Calculated properties

AlY$_{5}$Sb$_{6}$ (space group R3, No. 146) by MACE-MPA-0 (machine-learned potential) => bulk modulus 49 GPa
IrPd$_{3}$GeSi$_{3}$ (space group R3, No. 146) by PET-OMat-S (machine-learned potential) => bulk modulus 145 GPa
MoNi (space group P4/mmm) by PET-OMat-S (machine-learned potential) => bulk modulus 229 GPa
Sc$_{3}$LuN$_{2}$O$_{3}$ (space group Cm, No. 8) by PBEsol => bulk modulus 148 GPa
potassium lead tin antimonide (K2PbSnSb2) (space group P3m1) by LDA => bulk modulus 25 GPa
Pt$_{2}$CaSrGe$_{6}$ (space group Amm2, No. 38) by PBEsol => bulk modulus 91 GPa
monoclinic hafnium oxide by PET-OMAD-S (machine-learned potential) => bulk modulus 195 GPa [lab value: bulk modulus 195 GPa (X-ray diffraction under pressure)]
La$_{2}$Gd$_{2}$ON$_{3}$ (space group Pm, No. 6) by PBEsol => bulk modulus 146 GPa
Al$_{3}$PAsSb (space group Imm2, No. 44) by PET-OMat-S (machine-learned potential) => bulk modulus 64 GPa
Sn$_{3}$AlPd$_{2}$ (space group Pn-3m, No. 224) by r²SCAN => bulk modulus 97 GPa
ZnCaAsF (space group P4/nmm, No. 129) by PET-OMAD-S (machine-learned potential) => bulk modulus 63 GPa
Al$_{2}$GaScN$_{4}$ (space group P-42m, No. 111) by WC => bulk modulus 184 GPa
GaSc$_{3}$ (space group Pm-3m, No. 221) by HSE06 => bulk modulus 67 GPa
SrZrAg2 (space group P4/mmm) by PBEsol => bulk modulus 62 GPa
Sn2Pb3Se2Te3 (space group R3m) by PET-OMat-S (machine-learned potential) => bulk modulus 33 GPa
Al$_{6}$P$_{3}$As$_{2}$Sb (space group P-4m2, No. 115) by PBEsol => bulk modulus 75 GPa
cadmium diarsenide (space group I4$_{1}$22, No. 98), at 3 GPa by PBEsol => bulk modulus 60 GPa
GaPt$_{2}$Zr$_{2}$P (space group I-42d, No. 122) by PBEsol => bulk modulus 157 GPa
Al2PAs (space group R-3m) by PBEsol => bulk modulus 71 GPa
Sc2HfRu2 (space group P-3m1) by PBEsol => bulk modulus 125 GPa
V$_{2}$BiScO$_{8}$ (space group I-4m2, No. 119) by PET-OMAD-S (machine-learned potential) => bulk modulus 132 GPa
CdNaKTe$_{2}$ (space group I-4m2, No. 119) by PET-OMAD-S (machine-learned potential) => bulk modulus 18 GPa
ZnCa$_{3}$O$_{4}$ (space group Cmmm, No. 65) by PBEsol => bulk modulus 124 GPa
NaAlSiO4 (space group I-4) by PBEsol => bulk modulus 57 GPa [lab value: NaAlSiO4 (calcium ferrite type, Pnma): bulk modulus 220 GPa (K' = 4.1, compression to 40 GPa)]